First-principles data

FeThSe3 in Cmcm
functional: DFT (PBEsol)
remark: doubtful: the gap is so narrow that the bands may be crossed or inverted
theoretical band gap: 0.07 eV

Zr2PtHfTe8, atomically thin sheet
functional: HSE03
theoretical band gap: 0.00 eV

Al2AsSb in P-4m2
functional: WC
theoretical band gap: 0.64 eV

ordered W0.5Mo0.5Te2, atomically thin sheet, -2% uniaxial strain along the shortest lattice vector
functional: r2SCAN meta-GGA
theoretical band gap: 0.00 eV

PZT 50/50 (Pb2ZrTiO6) in Amm2
functional: DFT (PBE)
theoretical band gap: 2.25 eV

lanthanum aluminate (LaAlO3) in Imma
functional: DFT (PBEsol)
theoretical band gap: 3.73 eV
expt.: LaAlO3 (R-3c): band gap = 5.6 eV (single crystal, optical measurement)

vacancy-ordered double perovskite cesium hexachlorostannate
functional: rSCAN
theoretical band gap: 3.12 eV
expt.: band gap = 3.9 eV (vacancy-ordered double perovskite)

BiSbSe3, atomically thin sheet
functional: r2SCAN+D4
theoretical band gap: 0.93 eV

Ba2SbNbO6 in Amm2
functional: DFT (PBEsol)
theoretical band gap: 0.00 eV

Ti2N2FBr, sheet, +0.5% biaxial strain in its plane
functional: HSE06 hybrid DFT
theoretical band gap: 1.61 eV

Al3PAsSb in Cm
functional: HSEsol
theoretical band gap: 1.51 eV

sulvanite VCu3S4 in P-43m
functional: PBE0
theoretical band gap: 2.82 eV
expt.: band gap = 1.3 eV (infrared absorption edge)